First-principles data

GGA-PBEsol gives MgNi3Rh3P4 [P-6m2] a cell volume per atom of 12.6 Å³ per atom.
r²SCAN gives NaAc3Pt8 [R3m] a cell volume per atom of 20.4 Å³ per atom.
r2SCAN+U predicts that Sr4Ca3CdCo4(PO4)8 [P1] has a cell volume per atom of 12.6 Å³ per atom.
r²SCAN predicts that Sr3Ga2O6 [R-3c] has a cell volume per atom of 13.1 Å³ per atom.
HSE predicts that Cu2ZnSiTeS3 [Cm] has a cell volume per atom of 20.2 Å³ per atom.
r²SCAN predicts that TmMoO4 [P-1] has a cell volume per atom of 12.6 Å³ per atom.
r2SCANh gives Ga24SnSi7C8N24 [Cm] a cell volume per atom of 11.1 Å³ per atom.
r²SCAN predicts that Ag6ZnGa [P4/mmm] has a cell volume per atom of 16.8 Å³ per atom.
HSE predicts that LiZn2AlSe4 [I-42m] has a cell volume per atom of 23.0 Å³ per atom.
r²SCAN gives OsPt15Si8 [F-43m] a cell volume per atom of 15.3 Å³ per atom.
r2SCAN+D4 predicts that CuAlP2S6 [R3] has a cell volume per atom of 19.9 Å³ per atom.
r2SCAN+rVV10 gives BaSrSb3 [Pnna] a cell volume per atom of 34.7 Å³ per atom.
r2SCAN+rVV10 predicts that Re3Se4Cl [P-1] has a cell volume per atom of 22.2 Å³ per atom.
r²SCAN gives Co7Pt [P-6m2] a cell volume per atom of 11.4 Å³ per atom.
r²SCAN predicts that Zn2SiO4-III has a cell volume per atom of 12.4 Å³ per atom. Measurements on Zn2SiO4 (R-3) find a volume of 12.42 Å³/atom (diffraction).
r²SCAN predicts that Ba2ZnSe3 [Pnma] has a cell volume per atom of 30.1 Å³ per atom.